Sc3Tc (Fm-3m) by r²SCAN -> V/N 19.6 Å^3/atom
rhombohedral Bi$_3$Sn$_4$ (No. 166) by r²SCAN+rVV10 -> formation enthalpy 0.08 eV/atom
tetragonal SrHCl (No. 129) by r²SCAN, at 300 K with vibrations -> V(300 K) from r2SCAN with phonon contributions 20.17 Å^3/atom [experimental value: volume = 19.55 Å³/atom (diffraction)]
α-SnS (Pnma) by r²SCAN+rVV10 (remark: without LO-TO splitting) -> highest-frequency Γ mode without LO–TO splitting 285 cm⁻¹
orthorhombic MoBr$_2$F$_2$ (No. 65) by rev-vdW-DF2 -> V/N 20.9 Å^3/atom
delta-NbH$_2$ by phonons alone in r²SCAN, at 300 K -> r2SCAN electron mean free path at 300 K 6.6 nm
trigonal Ba$_5$O$_6$H$_2$ (No. 164) by HSE06+D3 -> formation enthalpy -2.40 eV/atom
triclinic Tl$_3$AsTe$_3$ (No. 1) by r²SCAN+rVV10 (remark: without LO-TO splitting) -> highest-frequency Γ mode without LO–TO splitting 201 cm⁻¹
trigonal Zn$_4$CuPS$_3$ (No. 156) by r²SCAN -> clamped-ion permittivity ε$_∞$ computed with the r2SCAN functional 7.72
tetragonal Tl$_4$Ba (No. 139), element: Ba by PET-MAD, harmonic (on a structure that the potential relaxed and DFT didn't) -> frequency of the softest zone-centre optic mode with a machine-learning interatomic potential (negative when imaginary) 15 cm⁻¹, maximum phonon frequency at Γ from a machine-learned interatomic potential (no NAC) 108 cm⁻¹, lowest vibrational wavenumber among modes that double the unit cell (machine-learned force field, negative when imaginary) 16 cm⁻¹, largest imaginary phonon frequency from a machine-learning potential (given as negative, 0 if none) 0 cm⁻¹, maximum phonon frequency (machine-learning potential) 118 cm⁻¹, average phonon frequency from a machine-learning interatomic potential 59 cm⁻¹
orthorhombic PtRb$_2$P$_2$ (No. 63), element: Rb by r²SCAN+rVV10, harmonic -> one-dimensional root-mean-square displacement of rubidium at 298 K from dispersion-corrected r2SCAN 0.155 Å
SiBr2Cl4 (P1), no spin by r²SCAN+rVV10 -> calculated direct band gap 1.37 eV